Simulation summary

Task: estimate the DFT-HSE06 result for Sr2HfS4 [Pbca].
Answer: computed smallest direct band-gap energy Eg,dir 2.41 eV

Task: estimate the DFT-HSE06 result for Rb2Sb4S7 [P-1].
Answer: computed electronic band gap 2.75 eV

Q: What does OFR2 give for PaCo3 [Pm-3m, #221]?
A: The net magnetization is 0.35 μB per atom.

Task: estimate the DFT-r2SCAN result for Hf2Mn3Ni [R-3m, #166].
Answer: volume 15.5 Å^3/atom

Task: estimate the r2SCAN+rVV10 result for ordered Ga0.5Al0.5Sb [R3m, #160].
Answer: bulk modulus B 57 GPa

Q: What does DFT-r2SCAN give for Ti4MoCo [Amm2, #38]?
A: The mass density is 6.23 g cm⁻³, the decomposition energy ΔEd (compound minus competing phases) is 37 meV atom⁻¹, the cohesion energy is 4.99 eV per atom and the electronic density of states at the Fermi level N(EF) is 0.85 per eV per atom.

Task: estimate the DFT-r2SCAN result for MgGa2 [P63/mmc, #194].
Answer: mass density 4.93 g cm⁻³, decomposition energy ΔEd (compound minus competing phases) -4 meV atom⁻¹, cohesion energy 2.61 eV per atom and electronic density of states at the Fermi level N(EF) 0.23 per eV per atom

Q: What does DFT-r2SCAN give for Y3MgN [Imma, #74]?
A: The mass density is 4.37 g cm⁻³, the decomposition energy ΔEd (compound minus competing phases) is 0 meV atom⁻¹, the cohesion energy is 4.60 eV per atom and the electronic density of states at the Fermi level N(EF) is 0.52 per eV per atom.

Q: What does HSE06+D3 give for chalcopyrite CdSiSb2?
A: The net magnetization is 0.00 μB per atom.

Task: estimate the the RPA on the spins' coupling (on r2SCAN+U's orbitals) result for BaMnF4 [Cmc21].
Answer: RPA ferromagnetic stabilization energy -13 meV per magnetic atom

Q: What does DFT-r2SCAN give for a (107)-oriented Ca2Cu6P5 surface [I4/mmm, #139]?
A: The surface energy is 0.63 J m⁻².

Task: estimate the DFT-r2SCAN result for BaCoSi2 [Pmmn, #59].
Answer: G 33 GPa and Young's modulus 87 GPa

Task: estimate the r2SCAN+rVV10 result for Bi2MgTiO6 [R3, #146].
Answer: mass density 7.85 g cm⁻³, decomposition energy ΔEd (compound minus competing phases) 6 meV atom⁻¹ and cohesion energy 5.21 eV per atom

Q: What does r2SCAN+rVV10 give for the (010) surface of Y2CuSe [Cmcm]?
A: The surface energy is 0.67 J m⁻².

Q: What does r2SCAN+rVV10 give for chalcopyrite AgAlS2 [I-42d, #122]?
A: The volume is 21.0 Å^3/atom.
When it is measured, the volume is 20.80 Å³/atom (diffraction).

Q: What does derived from r2SCAN and from AFQMC on cohesion (with the RPA's size correction) give for Mg2Ge3O8 [C2/m, #12]?
A: The E_coh/V (AFQMC) is 0.4939 eV/Å³.